In the lab, NiPt (disordered, Fm-3m) shows a saturation moment per atom of 0.25 μB (disordered, vibrating sample magnetometer). NiPt in P-3m1 was studied in GGA-PBEsol, where its total magnetic moment per atom equals 0.50 μ_B/atom.
Within Stillinger-Weber (force field), ordered Cd0.25Zn0.75S0.25Se0.75 in R3m (-2% [1-100] uniaxial strain) is found to have a strain energy of 2.893 meV atom⁻¹ and a uniaxial tensile stress (negative in compression) of -2.020 GPa.
inverse perovskite Sc3InC was studied in PET-MAD-S 1.6 (machine-learned potential), where its bulk modulus B0 equals 98 GPa.
Within PBE+U, TmEuCo12As7 in P-6 is found to have a cell length a of 9.387 Å and a c lattice constant of 3.732 Å.
Within PBE+U, LiZnFeF6 in P-31c is found to have a cell length a of 5.077 Å and a c lattice constant of 9.081 Å.
Within CHGNet 0.3.0 (machine-learned potential), vanadium disulfide (VS2) in Pa-3 (-2% biaxial strain parallel to (001)) is found to have a strain energy of 7.863 meV atom⁻¹ and an avg. in-plane stress (+ = tension) of -4.325 GPa.
ZrSiO4 in P2 was studied in GGA-PBEsol, where its electron effective mass equals 1.86 mₑ.
Experimentally, Si0.5Ge0.5 (diamond-type random alloy, Fd-3m) has a highest zone-centre phonon of 490 cm⁻¹ (film, 300 K, Raman scattering). zinc blende Si0.5Ge0.5 in F-43m was studied in r²SCAN (remark: without LO-TO splitting), where its maximum zone-center phonon frequency (no LO-TO splitting) equals 417 cm^-1.
When Mo (Im-3m) is measured, the shear modulus is 120 GPa (polycrystal, arc-cast), the Young's modulus is 329 GPa (fibre), the C11 is 460 GPa (bcc, single crystal, 298 K) and the C12 is 179 GPa (single crystal). bcc molybdenum was studied in optB88-vdW, where its DOS within ~0.2 eV of EF equals 0.642 states/eV per atom, its mean carrier speed at the Fermi energy equals 7.842 10⁵ m/s, its modulus of rigidity (Hill average) equals 115.0 GPa, its aggregate Young's modulus Y (VRH) equals 301.1 GPa, its elastic stiffness constant C11 equals 459.7 GPa and its elastic stiffness constant C12 equals 163.6 GPa.
Experiment gives CsCl (Pm-3m) a highest zone-centre phonon of 101 cm⁻¹ (film, far-infrared transmission). B2 cesium chloride (+1% biaxial strain parallel to (001)) was studied in LDA (remark: without LO-TO splitting), where its maximum zone-center phonon frequency (no LO-TO splitting) equals 108 cm^-1.
HfVO2S2 in Cmmm (at 16 GPa) was studied in GGA-PBEsol, where its DOS within ~0.2 eV of EF equals 0.600 states/eV per atom, its spin polarisation of the electronic states near the Fermi level equals 82.47 % and its largest local magnetic moment (spin contribution) equals 0.881 Bohr magnetons.
TiAg in P-6m2 (at 7.5 GPa) was studied in PW91+SOC, where its theoretical band gap Eg equals 0.00 eV.